DFT results

According to PET-OMAD-S (machine-learned potential), GaLuRb₂Br₅Cl in P1 has an atomic volume of 33 A^3/atom.

At the DFT-HSE06 level, the Zr-Nb-W compound ZrNb₂W₃ in P4/mmm (on the lattice of MoNb2W3) shows a wavenumber of the lowest-lying optical phonon at the Brillouin zone centre (negative if imaginary) of 53.31 cm⁻¹.

According to DFT-PBEsol, Ti₆PdAs₂ (titanium palladium arsenide) in P6̄2m has a density of states within about 0.2 eV of the Fermi energy of 0.794 states/eV per atom, a Voigt–Reuss–Hill shear modulus of 76.70 GPa, an E_Hill of 196.5 GPa, a c11 of 255.3 GPa, a c12 of 108.8 GPa and a c13 of 104.9 GPa.

At the r2SCAN+SOC level, the Mg-Cu-Ga compound Mg₄Cu₃Ga in P4/mmm shows a density of states within about 0.2 eV of the Fermi energy of 0.273 states/eV per atom.

At the DFT-r2SCAN level, the Ti-Pd-Au compound Ti₂PdAu₃ in P4mm (on the lattice of Zr2PdAu3) shows a density of states within about 0.2 eV of the Fermi energy of 0.606 states/eV per atom.

At the DFT-HSE06 level, Mg₂CdS₃ (magnesium cadmium sulfide) in Cc shows a calculated band gap of 3.6 eV.

According to r2SCAN+rVV10, the La-Au-Al compound LaAuAl₃ in I4mm has a density of states within about 0.2 eV of the Fermi energy of 0.236 states/eV per atom.

At the GFN1-xTB (tight binding) level, Pt₄HfSe₉Te in P3m1 (+2.4% biaxial strain in the (0001) plane) (remark: doubtful: it relaxed to a cell whose proportions differ from the given one's by over 8%) shows a density of states within about 0.4 eV of the Fermi energy of 0.611 states/eV per atom, an energy relative to the unstrained structure of 6.155 meV atom⁻¹ and an average in-plane stress (tensile positive) of 2.110 GPa.

At the EAM (force field) level, the Ta-Pt compound TaPt in P4/nmm (-3% biaxial strain in the (100) plane) shows a wavenumber of the lowest-lying optical phonon at the Brillouin zone centre (negative if imaginary) of 85.62 cm⁻¹.

According to DFT-HSE06, zinc telluride in P6₄22 (+2.25% shear strain between [0001] and [1-100]) has a mean NN distance of 2.684 angstrom, a shortest center-to-vertex distance in the Zn coordination polyhedron of 2.680 angstrom and a d_max from Zn to its first coordination shell of 2.717 angstrom.

At the DFT-HSE06 level, Al₅In₂As₄P₃ in R3m shows a calculated band gap of 1.6 eV.

According to DFT-r2SCAN, Ge₃Si₂C in I4̄m2 (-1% biaxial strain in the (001) plane) has a density of states within about 0.2 eV of the Fermi energy of 0.025 states/eV per atom, an energy relative to the unstrained structure of 2.333 meV atom⁻¹ and an average in-plane stress (tensile positive) of -2.021 GPa.

At the DFT-HSE06 level, LiLu₂NbO₆ (lithium lutetium niobium oxide) in R3 (on the lattice of LiLa2NbO6) shows a calculated min. direct gap of 4.821 eV.

At the DFT-r2SCAN level, B2NP in P3m1 (+1.5% biaxial strain in the (11-20) plane) shows an εzz (z normal to the (112̄0) plane) of -0.507 %.

According to DFT-r2SCAN, ScTiV₂P₂ (scandium titanium vanadium phosphide) in I4mm has an enthalpy of formation of -1.2 eV per atom.

In the lab, CaO (Fm-3m) shows a band gap of 7.0 eV. According to DFT-HSE06, calcia has a calculated band gap of 5.3 eV.

According to HISS, HgCu₂Sr₂O₂Se₂ in I4/mmm has a density of states within about 0.2 eV of the Fermi energy of 0.019 states/eV per atom, a Voigt–Reuss–Hill shear modulus of 26.43 GPa, an E_Hill of 70.70 GPa, a c11 of 146.4 GPa, a c12 of 85.52 GPa and a c13 of 38.23 GPa.

According to DFT-HSE06, K₂SiCl₆ in Fm3̄m has a ρ_calc of 2.260 g/cc, a mean NN distance of 2.491 angstrom, an a-axis length of 9.787 angstrom and an average K-site bond length (12 nearest neighbors) of 3.468 angstrom.

According to DFT-r2SCAN, the Ta-Pt compound Ta₅Pt in Cmmm (remark: without LO-TO splitting) has a highest phonon wavenumber at q = 0 (without LO–TO splitting) of 186 cm⁻¹.

At the DFT-PBEsol level, the Sr-Pt-Cu compound Sr₂PtCu₃ in R3̄m (on the lattice of Sr2PtPd3) shows a density of states within about 0.2 eV of the Fermi energy of 0.503 states/eV per atom, a Drude ħω_p (rms average over x, y and z) of 3.026 eV, a Drude plasma frequency for light polarized in the basal plane of 2.714 eV, a Drude plasma energy ħω_p along the c axis of 3.571 eV, a (ρλ)_avg over directions of 23.66 10⁻¹⁶ Ω m² and a (ρλ)_ab of 27.71 10⁻¹⁶ Ω m².

At the DFT-PBEsol level, the Hf-Ir-In compound HfIr₂In in P4/mmm shows an atomic volume of 17 A^3/atom.

In the lab, HgCdC4N4S4 (I-4) shows a band gap of 3.27 eV. At the DFT-HSE06 level, HgCdC₄N₄S₄ in I4̄ shows a calculated band gap of 3.6 eV.

At the DFT (LDA) level, the Ru-Ag-Zn compound RuAgZn₂ in Fm3̄m shows a density of states within about 0.2 eV of the Fermi energy of 0.311 states/eV per atom and a ⟨vF⟩ of 6.012 10⁵ m/s.

At the MACE-MPA-0 (machine-learned potential) level, RbKLi₂Se₂ (rubidium potassium lithium selenide) in P4mm (-3% biaxial strain in the (110) plane) shows an energy relative to the unstrained structure of 7.927 meV atom⁻¹ and an average in-plane stress (tensile positive) of -1.773 GPa.

At the rVV10 level, Zr₃STe₅ in P3m1 (remark: without LO-TO splitting) shows a highest phonon wavenumber at q = 0 (without LO–TO splitting) of 261 cm⁻¹.

At the DFT (LDA) level, the Ru-Pt compound Ru₂Pt in C2/c shows a density of states within about 0.2 eV of the Fermi energy of 1.054 states/eV per atom.

According to AM05, BaSbSi in P6̄m2 (on the lattice of BaGeSi) (remark: doubtful) has a ⟨vF⟩ of 7.113 10⁵ m/s.

At the DFT-r2SCAN level, magnesium germanium nitride in P3m1 (remark: without LO-TO splitting) shows a highest phonon wavenumber at q = 0 (without LO–TO splitting) of 833 cm⁻¹.

According to v2-sregTM, TaSnSe₂ (tantalum tin selenide) in P6̄m2 has a density of states within about 0.2 eV of the Fermi energy of 0.411 states/eV per atom and a ⟨vF⟩ of 5.223 10⁵ m/s.

According to DFT (LDA), K₂AuCuTe₂ (potassium gold copper telluride) in C2/m has a direction-averaged hole mass mh (harmonic mean) of 0.357 m_0.

According to HSE06+D3(BJ), C₆N₆O₃ in P6₃/m (at 2 GPa) has a wavenumber of the lowest-lying optical phonon at the Brillouin zone centre (negative if imaginary) of 74.02 cm⁻¹.

According to DFT-HSE06, LaPdCuZn in R3m has an enthalpy of formation of -0.6 eV per atom.